| Crystal | Space group | Case | Method | Remark | Result | measured |
|---|---|---|---|---|---|---|
| HfSnS$_{4}$ | No. 12 | - | rVV10 | doubtful | average DOS within approximately ±0.2 eV of the Fermi level 0.111 states/eV per atom | - |
| Pt$_{7}$In | No. 225 | - | PET-MAD-S 1.6 (machine-learned potential) | - | volume per atom 15.7 Å3/atom | - |
| NaAuF4 | I4/mcm | - | DFT-r2SCAN | - | volume per atom 13.7 Å3/atom | volume 13.90 Å³/atom (diffraction) |
| Y$_{2}$SSe$_{2}$ | No. 166 | - | rVV10 | - | directional harmonic mean hole mass ⟨1/m$_{h}$*⟩⁻¹ 0.915 mₑ; G$_{VRH}$ 17.48 GPa; E$_{VRH}$ 44.92 GPa; C$_{11}$ 87.28 GPa; C$_{12}$ 25.64 GPa | - |
| CuMgPtSb | No. 216 | - | r2SCAN+SOC | - | ΔE$_{f}$ -0.24 eV atom⁻¹ | - |
| Cs$_{2}$CuPbF$_{6}$ | No. 225 | - | LAK | - | total magnetic moment per atom 0.10 μ_B/atom | - |
| W$_{4}$Nb$_{3}$Mo | No. 8 | - | DFT-HSE06 | - | volume per atom 16.3 Å3/atom | - |
| hexagonal boron nitride | - | - | rev-vdW-DF2 | - | lowest optical phonon frequency at Γ (imaginary shown as negative) 87.91 cm⁻¹ | - |
| scandium oxysulfide (Sc$_{2}$O$_{2}$S) | No. 71 | - | DFT-HSE06 | - | calculated band gap E$_{g}$ 3.84 eV | - |
| D022 TaNi$_{3}$ | No. 139 | -3.6% biaxial strain in the (001) plane | EAM (force field) | - | volume per atom 11.6 Å3/atom | unstrained TaNi3 (I4/mmm): volume 12.26 Å³/atom (diffraction) |
| Mo$_{4}$Al$_{3}$ | No. 191 | - | PET-MAD-S 1.6 (machine-learned potential) | - | C$_{44}$ 94.66 GPa; isotropic Poisson ratio (VRH) 0.225; longitudinal sound velocity v$_{l}$ (polycrystalline) 6.894 km/s; aggregate shear-wave velocity V$_{S}$ 4.108 km/s; θ$_{D}$ from elastic constants 549.8 K | - |
| Zn$_{2}$InHgAl$_{2}$ | No. 99 | - | HSEsol+SOC | doubtful: it includes the strain energy of another functional's geometry | mixing enthalpy with respect to P4/nmm ZnInAl and P4/nmm ZnHgAl 1.369 meV/atom | - |
| InNiSn | No. 131 | - | DFT-HSE06 | - | volume per atom 19.7 Å3/atom | - |
| Ti$_{4}$Mn | No. 87 | - | DFT-HSE06 | - | lowest optical phonon frequency at Γ (imaginary shown as negative) 100.7 cm⁻¹ | - |
| BeCd$_{4}$S$_{2}$Se$_{3}$ | No. 160 | - | DFT-r2SCAN | - | directional harmonic mean hole mass ⟨1/m$_{h}$*⟩⁻¹ 0.365 mₑ | - |
| beryllium sulphide (BeS) | No. 164 | -3% biaxial strain in the (0001) plane | r2SCAN+D3(BJ) | - | volume per atom 14.8 Å3/atom | - |
| Pd$_{3}$Zn | No. 221 | +0.75% biaxial strain in the (001) plane | DFT-HSE06 | - | calculated band gap E$_{g}$ 0.00 eV | - |
| Sr$_{2}$ZnO$_{2}$ClBr | No. 107 | - | DFT-PBEsol | - | static dielectric constant κ 11.8 | - |
| BaMg$_{3}$O$_{4}$ | No. 65 | - | MACE-MPA-0 (machine-learned potential) | - | ΔE$_{f}$ -2.38 eV atom⁻¹ | - |
| Sr$_{4}$SiGeO$_{8}$ | No. 22 | +2.25% shear strain between [100] and [001] | HSE06+BSE | - | refractive index at 589 nm including excitonic effects 1.804 | - |
| SnGe2Si6C | Cm | - | DFT-r2SCAN | - | volume per atom 19.8 Å3/atom | - |
| In$_{4}$Pb | No. 12 | - | DFT-PBEsol | - | average DOS within approximately ±0.4 eV of the Fermi level 0.458 states/eV per atom; max. Γ phonon freq. (computed cell) 110.8 cm⁻¹ | - |
| ordered MgP$_{0.5}$Sb$_{1.5}$ | No. 36 | - | MACE-MPA-0 (machine-learned potential) | without LO-TO splitting | highest optical phonon frequency at Γ 319 cm⁻¹ | - |
| CuCOBr | No. 31 | - | HSE06+D3 | - | volume per atom 21.1 Å3/atom | - |